Formula & Symmetry & measured & Functional & Volume [Å³/atom] \\
\hline
Cs2AgClF8 & Immm & - & r²SCAN & 18 \\
Sn$_5$Co$_2$Ce$_4$ & C2/m, monoclinic & - & r²SCAN & 26 \\
LiBr·2H$_2$O & P2$_1$/c, monoclinic & - & r²SCAN+rVV10 & 11 \\
TlRb$_2$GeBr$_5$ & Cmc2$_1$, orthorhombic & - & r²SCAN+rVV10 & 34 \\
FrFe2Cl6 & C2 & - & r²SCAN+U+rVV10 & 33 \\
Y8ZnC4 & C2/m & - & r²SCAN & 22 \\
Bi$_2$AlHf$_6$ & P$\bar{6}$2m, hexagonal & - & r²SCAN & 22 \\
Zn$_2$LaCa & Fm$\bar{3}$m, cubic & - & r²SCAN & 25 \\
ZnAu$_2$AgSr & I$\bar{4}$m2, tetragonal & - & r²SCAN & 22 \\
Sc$_6$P$_2$Te$_3$S & C2/m, monoclinic & - & r²SCAN & 22 \\
AgPt$_4$Pu & F$\bar{4}$3m, cubic & - & r²SCAN & 18 \\
AlFe$_6$V & P4/mmm, tetragonal & - & r²SCAN & 12 \\
HfZr2Cu4Si4 & Immm & - & r²SCAN & 15 \\
Sn$_5$GaMn$_6$Zr & P$\bar{6}$m2, hexagonal & - & r²SCAN & 18 \\
Hf2Pd2Sn & P4/mbm & - & r²SCAN & 19 \\
Au$_6$Sr$_2$SiAs & Pmmn, orthorhombic & - & r²SCAN & 23 \\
Cr$_9$In$_7$S$_{24}$ & Cm, monoclinic & - & r²SCAN & 21 \\
CsPu(PO4)2 & P-3 & - & r²SCAN+U & 17 \\
Ga$_5$FeZr & P4/mmm, tetragonal & - & r²SCAN & 16 \\
C15H17NO4 & P-1 & - & r²SCAN+rVV10 & 9 \\
HfCuGa2 & P4/mmm & - & r²SCAN & 16 \\
IrRhCrV & Pmmm, orthorhombic & - & r²SCAN & 14 \\
CrMnCsF$_6$ & P312, trigonal & - & r²SCAN+U & 19 \\
LaGa3Ge & Cmcm & - & r²SCAN & 21 \\
NiFr$_2$F$_4$ & I4/mmm, tetragonal & - & r²SCAN+U & 20 \\
PuULi$_2$F$_8$ & I$\bar{4}$, tetragonal & - & r²SCAN+U & 13 \\
Pd$_{25}$Ge$_9$ & P$\bar{3}$, trigonal & - & r²SCAN & 15 \\
CuLi$_2$IBr$_2$ & Cmc2$_1$, orthorhombic & - & r²SCAN+rVV10 & 26 \\
Mn$_2$TlO$_4$ & C2/c, monoclinic & - & r²SCAN+U & 13 \\
UHo$_2$Tl$_2$Se$_6$ & C2/m, monoclinic & - & r²SCAN+rVV10 & 31 \\
OsRb$_2$Br$_2$Cl$_4$ & Fmmm, orthorhombic & - & r²SCAN+rVV10 & 28 \\
yttrium(III) oxide (Y$_2$O$_3$) & P2$_1$/m, monoclinic & Y2O3 (Ia-3): volume = 14.89 Å³/atom (diffraction) & r²SCAN & 14 \\